Computed values

MACE-MPA-0 (machine-learned potential) predicts that SrPbSn2O6 (I-42m) has an average volume per atom of 13.8 A^3/atom. DFT-r2SCAN gives LuSc<sub>3</sub>O<sub>6</sub> (R-3) an average volume per atom of 13.0 A^3/atom. SevenNet-l3i5 (machine-learned potential) gives Ta2MoPd9 (P4/mmm) an average volume per atom of 15.6 A^3/atom. HSE06+D3 gives CS2 (Pbcn) (at 2 GPa) an average volume per atom of 23.2 A^3/atom. DFT-PBEsol predicts that Sr<sub>2</sub>ZrPbO<sub>6</sub> (C2/m) has an average volume per atom of 14.2 A^3/atom. DFT-PBEsol predicts that NbIr<sub>4</sub>Al (F-43m) has an average volume per atom of 15.7 A^3/atom. HSE06+D3 predicts that CuGaP<sub>2</sub>Se<sub>6</sub> (P-31c) has an average volume per atom of 22.8 A^3/atom. vdW-DF2 predicts that CO2 (Pbcn) has an average volume per atom of 14.7 A^3/atom. Experiment gives CO2 (Pa-3) a volume of 14.82 Å³/atom (150 K, diffraction). MS2 gives Pb<sub>6</sub>Se<sub>5</sub>Te (P-3m1) an average volume per atom of 29.4 A^3/atom. DFT-PBEsol predicts that Al3GeN (Pm-3m) (at 12 GPa) has an average volume per atom of 12.7 A^3/atom. DFT-PBEsol gives SrTlO<sub>6</sub>Cl (P312) an average volume per atom of 13.7 A^3/atom. DFT-r2SCAN predicts that Cu<sub>2</sub>HgZrS<sub>2</sub>Te<sub>2</sub> (C2) (-0.75% strain applied along the [001] axis) has an average volume per atom of 25.4 A^3/atom. PET-OMat-S (machine-learned potential) predicts that Pd<sub>12</sub>AuSn<sub>3</sub> (P4/mmm) (+2% strain applied along the [001] axis) has an average volume per atom of 16.4 A^3/atom. vdW-DF3-opt1 gives TiMnIrGe (F-43m) an average volume per atom of 13.2 A^3/atom. DFT-PBEsol predicts that Pb2HgSe3 (Immm) has an average volume per atom of 26.6 A^3/atom. DFT-PBEsol predicts that cobalt distannide (CoSn<sub>2</sub>) (I4/mcm) (-0.75% strain applied along the [001] axis) has an average volume per atom of 17.6 A^3/atom. Experimentally, unstrained CoSn2 (I4/mcm) has a volume of 18.42 Å³/atom (diffraction).